{"formula": "monoclinic silver carbonate", "case": "ε_[001] = +2%, uniaxial", "xc": "G0W0+BSE", "binding energy of the lowest zero-momentum exciton [eV]": 0.583, "index of refraction n at a wavelength of 589 nm accounting for electron-hole attraction": 1.978}
{"formula": "Kr", "sg": "Fm-3m", "case": "+3% biaxial strain in the (111) plane, other dimensions held", "xc": "HSE06+BSE", "binding energy of the lowest zero-momentum exciton [eV]": 2.118, "photon energy of the first optically allowed exciton resonance [eV]": 6.492, "index of refraction n at a wavelength of 589 nm accounting for electron-hole attraction": 1.460, "lab value": "unstrained Kr (fcc, Fm-3m): exciton binding energy 1.53 eV (Wannier series Rydberg, fitted for n >= 2); unstrained Kr (solid, Fm-3m): refractive index 1.346 (at 546.1 nm, solid at the triple point)"}
{"formula": "AgC2Li", "sg": "#187", "xc": "HSE06+BSE", "binding energy of the lowest zero-momentum exciton [eV]": 0.446, "photon energy of the first optically allowed exciton resonance [eV]": 2.916, "index of refraction n at a wavelength of 589 nm accounting for electron-hole attraction": 2.440}
{"formula": "MgNiO2", "sg": "#47", "xc": "HSE06+BSE", "binding energy of the lowest zero-momentum exciton [eV]": 3.356}
{"formula": "K3Mg2F7", "sg": "I4/mmm", "case": "-1% biaxial strain in the (001) plane", "xc": "HSE06+BSE", "binding energy of the lowest zero-momentum exciton [eV]": 2.006, "photon energy of the first optically allowed exciton resonance [eV]": 7.330, "index of refraction n at a wavelength of 589 nm accounting for electron-hole attraction": 1.469}
{"formula": "C5H3I2N", "sg": "Fmm2", "xc": "G0W0+BSE", "binding energy of the lowest zero-momentum exciton [eV]": 1.181, "photon energy of the first optically allowed exciton resonance [eV]": 4.483, "index of refraction n at a wavelength of 589 nm accounting for electron-hole attraction": 2.015}
{"formula": "Ca2HgI2O2", "sg": "#12", "xc": "HSE06+BSE", "binding energy of the lowest zero-momentum exciton [eV]": 0.483, "photon energy of the first optically allowed exciton resonance [eV]": 3.271, "reflectance (589 nm) [%]": 15.95, "index of refraction at 589 nm": 2.330}
{"formula": "rubidium chloride", "sg": "#160", "xc": "HSE06+BSE", "binding energy of the lowest zero-momentum exciton [eV]": 1.050, "photon energy of the first optically allowed exciton resonance [eV]": 4.957, "index of refraction n at a wavelength of 589 nm accounting for electron-hole attraction": 1.680, "lab value": "RbCl (cubic, Fm-3m): refractive index 1.493 (at 589 nm, 298 K)"}
{"formula": "F5K2NaOTi", "sg": "#107", "xc": "HSE06+BSE", "binding energy of the lowest zero-momentum exciton [eV]": 4.016, "photon energy of the first optically allowed exciton resonance [eV]": 4.733}
{"formula": "silicon tetrachloride", "sg": "#217", "case": "under 1 GPa", "xc": "HSE06+BSE", "binding energy of the lowest zero-momentum exciton [eV]": 2.520, "photon energy of the first optically allowed exciton resonance [eV]": 5.880, "strong-absorption onset (α = 10 μm⁻¹) [eV]": 5.717, "reflectance (589 nm) [%]": 6.981, "index of refraction at 589 nm": 1.718}
{"formula": "Br3CF3Ge", "sg": "#12", "case": "under 3 GPa", "xc": "HSE06+BSE", "binding energy of the lowest zero-momentum exciton [eV]": 1.440, "photon energy of the first optically allowed exciton resonance [eV]": 3.562, "index of refraction n at a wavelength of 589 nm accounting for electron-hole attraction": 1.905}
{"formula": "Al2F8Hf", "sg": "#12", "case": "biaxial ε∥ = +2%, (010) plane", "xc": "G0W0+BSE", "binding energy of the lowest zero-momentum exciton [eV]": 1.554, "photon energy of the first optically allowed exciton resonance [eV]": 5.149, "index of refraction n at a wavelength of 589 nm accounting for electron-hole attraction": 1.549}
{"formula": "manganese hexafluorotitanate", "sg": "#225", "xc": "G0W0+BSE", "binding energy of the lowest zero-momentum exciton [eV]": 1.540, "index of refraction n at a wavelength of 589 nm accounting for electron-hole attraction": 1.567}
{"formula": "CClN", "sg": "#59", "case": "under 4.5 GPa", "xc": "HSE06+BSE", "binding energy of the lowest zero-momentum exciton [eV]": 2.642, "photon energy of the first optically allowed exciton resonance [eV]": 5.425, "index of refraction n at a wavelength of 589 nm accounting for electron-hole attraction": 1.877}
{"formula": "C7H3IN4", "sg": "#4", "case": "under 1.5 GPa", "xc": "HSE06+BSE", "binding energy of the lowest zero-momentum exciton [eV]": 0.823, "photon energy of the first optically allowed exciton resonance [eV]": 2.621, "index of refraction n at a wavelength of 589 nm accounting for electron-hole attraction": 2.264}
{"formula": "O8Se3Te", "sg": "#6", "xc": "HSE06+BSE", "binding energy of the lowest zero-momentum exciton [eV]": 0.658, "photon energy of the first optically allowed exciton resonance [eV]": 4.145, "strong-absorption onset (α = 10 μm⁻¹) [eV]": 3.996, "reflectance (589 nm) [%]": 15.61, "index of refraction at 589 nm": 2.307}
{"formula": "Cl6MgZn2", "sg": "#12", "xc": "G0W0+BSE", "binding energy of the lowest zero-momentum exciton [eV]": 1.034, "index of refraction n at a wavelength of 589 nm accounting for electron-hole attraction": 1.905}
{"formula": "O10SSeSn2", "sg": "#5", "xc": "HSE06+BSE", "binding energy of the lowest zero-momentum exciton [eV]": 0.938, "index of refraction n at a wavelength of 589 nm accounting for electron-hole attraction": 1.819}
{"formula": "F6HfLiNa", "sg": "#149", "xc": "HSE06+BSE", "binding energy of the lowest zero-momentum exciton [eV]": 3.578, "photon energy of the first optically allowed exciton resonance [eV]": 7.188, "index of refraction n at a wavelength of 589 nm accounting for electron-hole attraction": 1.543}
{"formula": "CaCO3", "sg": "R32", "xc": "HSE06+BSE", "binding energy of the lowest zero-momentum exciton [eV]": 3.307, "photon energy of the first optically allowed exciton resonance [eV]": 5.702, "index of refraction n at a wavelength of 589 nm accounting for electron-hole attraction": 1.716, "lab value": "CaCO3 (calcite): refractive index 1.658 (at 589 nm, one index of a birefringent crystal)"}
{"formula": "downeyite (selenium dioxide)", "xc": "HSE06+BSE", "binding energy of the lowest zero-momentum exciton [eV]": 0.954, "photon energy of the first optically allowed exciton resonance [eV]": 4.369, "strong-absorption onset (α = 10 μm⁻¹) [eV]": 4.204, "reflectance (589 nm) [%]": 13.88, "index of refraction at 589 nm": 2.188, "lab value": "refractive index 1.76 (at 589 nm)"}
{"formula": "Na3BrI2", "sg": "Imm2", "xc": "HSE06+BSE", "binding energy of the lowest zero-momentum exciton [eV]": 0.841, "photon energy of the first optically allowed exciton resonance [eV]": 3.973, "index of refraction n at a wavelength of 589 nm accounting for electron-hole attraction": 1.853}
{"formula": "Cs2NaScCl6 double perovskite", "sg": "Fm-3m", "case": "+2% biaxial strain in the (001) plane", "xc": "HSE06+BSE", "binding energy of the lowest zero-momentum exciton [eV]": 1.902, "photon energy of the first optically allowed exciton resonance [eV]": 4.104, "index of refraction n at a wavelength of 589 nm accounting for electron-hole attraction": 1.826}
{"formula": "Föppl-structure lithium peroxide", "case": "ε_[1-100] = -1.5%, uniaxial", "xc": "HSE06+BSE", "binding energy of the lowest zero-momentum exciton [eV]": 2.564}
{"formula": "barium aluminum tantalate", "sg": "#225", "xc": "HSE06+BSE", "binding energy of the lowest zero-momentum exciton [eV]": 0.960, "index of refraction n at a wavelength of 589 nm accounting for electron-hole attraction": 2.135}
{"formula": "beta-magnesium molybdate", "sg": "#12", "case": "ε_[100] = +3%, uniaxial", "xc": "HSE06+BSE", "binding energy of the lowest zero-momentum exciton [eV]": 2.333, "index of refraction n at a wavelength of 589 nm accounting for electron-hole attraction": 1.919, "lab value": "unstrained MgMoO4 (C2/m): refractive index 1.83 (powder, at 589 nm, middle principal value, grain immersion in white light)"}
{"formula": "AsF3", "sg": "Ama2", "xc": "G0W0+BSE", "binding energy of the lowest zero-momentum exciton [eV]": 2.104, "photon energy of the first optically allowed exciton resonance [eV]": 7.652, "strong-absorption onset (α = 10 μm⁻¹) [eV]": 7.434, "reflectance (589 nm) [%]": 4.158, "index of refraction at 589 nm": 1.512, "index of refraction at 193 nm": 1.798}
{"formula": "GeLiNaO6Te", "sg": "#146", "case": "(0001) biaxial strain, ε∥ = +2%, ε⊥ = 0", "xc": "G0W0+BSE", "binding energy of the lowest zero-momentum exciton [eV]": 1.185, "photon energy of the first optically allowed exciton resonance [eV]": 5.242, "index of refraction n at a wavelength of 589 nm accounting for electron-hole attraction": 1.817}
{"formula": "BeO2", "sg": "Pa-3", "xc": "HSE06+BSE", "binding energy of the lowest zero-momentum exciton [eV]": 2.163, "photon energy of the first optically allowed exciton resonance [eV]": 4.945, "index of refraction n at a wavelength of 589 nm accounting for electron-hole attraction": 1.907}
{"formula": "MgAgCl3", "sg": "R-3", "xc": "HSE06+BSE", "binding energy of the lowest zero-momentum exciton [eV]": 1.098, "photon energy of the first optically allowed exciton resonance [eV]": 3.562, "index of refraction n at a wavelength of 589 nm accounting for electron-hole attraction": 1.929}
{"formula": "Cs2TiF2Cl4", "sg": "C2/m", "xc": "HSE06+BSE", "binding energy of the lowest zero-momentum exciton [eV]": 2.070, "photon energy of the first optically allowed exciton resonance [eV]": 1.679}
{"formula": "C9H11NO3", "sg": "#1", "case": "under 1 GPa", "xc": "G0W0+BSE", "binding energy of the lowest zero-momentum exciton [eV]": 1.436, "photon energy of the first optically allowed exciton resonance [eV]": 4.507, "index of refraction n at a wavelength of 589 nm accounting for electron-hole attraction": 1.757}